First-principles data

Crystal & Space group & System & Theory & Result & observed \\
\hline
Lu2Mn3O6 & No. 2 & - & r2SCAN+U & calculated density 7.04 g/cm3; decomposition energy (negative if stable) 96 meV per atom & - \\
SrNi3Ge2 & P63/mmc & - & r2SCAN meta-GGA & average volume per atom 16.6 Å³/atom & - \\
Co3Sb4O6F6 & No. 217 & - & DFT (PBE) & average volume per atom 14.9 Å³/atom & volume = 14.38 Å³/atom (293 K, diffraction) \\
CoMnF8 & No. 2 & - & r2SCAN meta-GGA & largest atomic magnetic moment 2.32 Bohr magnetons; net magnetization 0.59 T & - \\
rhombohedral YOF & R-3m & - & r2SCAN meta-GGA & calculated density 5.23 g/cm3; decomposition energy (negative if stable) -28 meV per atom; E_coh per atom 6.82 eV per atom & density = 5.23 g/cm³ (rhombohedral, powder, X-ray density, X-ray diffraction) \\
Mg3CoO4 & No. 221 & - & r2SCAN+U & bulk elastic modulus 174 GPa & - \\
Pb2ZnWO6 & No. 146 & - & r2SCAN+rVV10 & heat of formation -1.84 eV per atom & - \\
RbNp3O8 & No. 8 & - & r2SCAN meta-GGA & calculated density 7.31 g/cm3; E_coh per atom 6.13 eV per atom & - \\
Tl4PbO3 & No. 156 & - & r2SCAN meta-GGA & average electron effective mass 0.23 m_e & - \\
anti-Ruddlesden–Popper Ba4As2O & No. 139 & - & an optimally tuned hybrid with spin-orbit coupling & computed energy gap 1.37 eV & - \\
CoO2 & No. 87 & - & r2SCAN+rVV10 & calculated density 4.91 g/cm3; decomposition energy (negative if stable) 57 meV per atom; E_coh per atom 4.69 eV per atom & - \\
CsLuCdS3 & No. 63 & - & r2SCAN meta-GGA & computed energy gap 3.25 eV & - \\
Lu3Au3Sb4 & No. 220 & - & HSE06 hybrid DFT & computed direct band gap 1.19 eV & - \\
KFeIO6 & No. 149 & - & HSE06 hybrid DFT & computed energy gap 3.13 eV & - \\
Mn(HCO3)2 & No. 14 & - & HSE06 hybrid DFT & electronic band gap at the HSE06 level 5.64 eV & - \\
TaPt3 & No. 221 & - & DFT (PBE) & heat of formation -0.54 eV per atom & - \\
Cu2FeO4 & No. 141 & - & r2SCAN meta-GGA & net magnetic moment μ 0.29 μB/atom & - \\
TlMn2ScSe4 & No. 164 & - & r2SCAN, by a search for non-collinear orders & net magnetic moment (non-collinear calculation) 0.00 μB per formula unit & - \\
SrLaCoMnO6 & No. 8 & - & r2SCAN+U & net magnetic moment μ 0.00 μB/atom & - \\
KNaCrO4 & No. 156 & - & r2SCAN meta-GGA & calculated density 2.80 g/cm3; decomposition energy (negative if stable) 18 meV per atom; E_coh per atom 4.49 eV per atom & - \\
tetragonal RbCrF3 perovskite & I4/mcm & compare: mixture & DFT (PBE) & electronic band gap at the PBE level 1.28 eV & - \\
KVWCl6 & No. 149 & - & r2SCAN+U+rVV10 & net magnetic moment μ 0.00 μB/atom & - \\
Y6Ir2Al & No. 71 & - & DFT (PBE) & average volume per atom 25.8 Å³/atom & - \\
Ra2Ba3Br10 & No. 38 & - & HSE06 hybrid DFT & computed energy gap 4.94 eV & - \\